DFT results

GGA-PBE gives Ba2LaTaO6 in R-3, rhombohedral (+2% equibiaxial strain in (0001)) a hole effective mass (harmonic mean over directions) of 2.676 m₀, a strain-induced change in total energy of 8.386 meV/atom and an average in-plane stress (tensile positive) of 4.137 GPa. PET-OMat-S (machine-learned potential) predicts that Mo2Ni in Fm-3m, cubic has a heat of formation of 0.67 eV per atom. GGA-PBEsol gives SrPbTi2O6 in Pmm2 (+0.8% biaxial strain in the (100) plane) (remark: without LO-TO splitting) an ω_max(Γ) of 694 cm⁻¹. GGA-PBEsol gives GeSc2S4 in I-4m2, tetragonal a ρ_calc of 3.470 g/cm^3, an average nearest-neighbor distance of 2.535 Å, an a-axis length of 5.188 Å, a lattice parameter c of 10.34 Å and a mean distance between the scandium site and the 6 closest atoms of 2.572 Å. GGA-PBE gives a freestanding sheet of ZrSn3S4Se4 (remark: doubtful: the gap is so narrow that the bands may be inverted) an average electron effective mass of 0.33 m₀. r²SCAN predicts that KPb2PCl2 in P-6m2, hexagonal has a B0 of 35 GPa. GGA-PBEsol predicts that CsP4F13 in I-4 has a hole effective mass (harmonic mean over directions) of 3.785 m₀, an elastic stiffness coefficient c11 of 9.05 GPa, an elastic stiffness coefficient c12 of 7.94 GPa, an elastic stiffness coefficient c13 of 5.72 GPa, an elastic stiffness coefficient c33 of 11.56 GPa and an elastic stiffness coefficient c44 of 3.03 GPa. LDA predicts that D03 TaW3 has a N(EF) of 0.403 states/eV per atom and a mean carrier speed at the Fermi energy of 7.651 10⁵ m/s. GGA-PBEsol predicts that ferroelectric orthorhombic ZrO2 has a calculated direct band gap of 4.042 eV. As measured, ZrO2 (monoclinic, P21/c) has a smallest direct gap of 5.3 eV (electron energy loss spectroscopy). optB88-vdW predicts that TiSi3O8 in P3m1 has a hole effective mass (harmonic mean over directions) of 1.451 m₀. HSE predicts that Zr2Br3Cl5 in P1 (+2% biaxial strain in the (001) plane, other dimensions held) has a calculated direct band gap of 4.297 eV. PET-OMat-S (machine-learned potential) predicts that CuGaW2O8 in C2/c, monoclinic has a volume per atom of 11.3 A^3/atom. GGA-PBE gives MgZnO2 in Cm a hole effective mass (harmonic mean over directions) of 0.851 m₀. B3PW91 gives zinc-blende InAs in F-43m (+1.2% biaxial strain in the (111) plane) (remark: doubtful: the step to a band edge, which was taken from another method's bands, may not hold here) a calculated energy band gap of 0.41 eV. As measured, unstrained InAs (zinc blende, F-43m) has a band gap of 0.36 eV. PBE+D3(BJ) gives HfSnS3Se in Cm, monoclinic (+2% biaxial strain in (001), no Poisson relaxation) an average nearest-neighbor distance of 2.583 Å, a shortest S–X distance (X in the first shell) of 2.549 Å and a distance from sulfur to the furthest atom in its first coordination sphere of 2.669 Å. bond-order (force field) gives ordered Zn0.5Cd0.5Te in P-4m2, tetragonal (at 3 gigapascals) a volume per atom of 28.8 A^3/atom.